Simulation summary

| Crystal | Space group | Case | Theory | Remark | Result | lab value |
|---|---|---|---|---|---|---|
| SnGe2SeTe2 | P3m1 | (11-20) surface, 6.3 Å film | HSE06@PBE | - | electron affinity 4.09 eV | - |
| Zr3WMo2N6 | P1, triclinic | neutral W_Mo (site 2 of 2), 36-atom supercell, elemental reference states | PET-OMAD-S (machine-learned potential) | - | defect formation energy 0.60 eV | - |
| α-quartz SiO2 | P3221 | (0001) surface, 9.1 Å film | r2SCAN meta-GGA | - | electron affinity 4.41 eV | SiO2 (amorphous): electron affinity 0.9 eV (298 K) |
| Si3C | Imm2, orthorhombic | P_Si (site 3 of 3), on 1 of 24 sublattice sites | r2SCAN meta-GGA | - | density of states within about 0.4 eV of the Fermi level 0.120 states/eV per atom | - |
| phenacite-type germanium(IV) nitride | - | Bi_Ge, on 1 of 12 sublattice sites | DFT (PBE) | - | lattice constant a 8.195 Å; lattice constant c 3.176 Å; mean distance from the doped site to its 4 nearest neighbours 2.158 Å; change in volume per atom 3.752 % | - |
| In6Se5S | Cm | sheet, 2 layers | PBE+D3 | doubtful | ionization potential 5.83 eV | - |
| layered perovskite Sr2VO4 | - | - | DFT (PBE) | - | volume 13.3 Å³ per atom | volume 13.22 Å³/atom (diffraction) |
| ordered Sn0.75Si1.25C | Pm, monoclinic | - | DFT (PBEsol) | - | volume 16.3 Å³ per atom | - |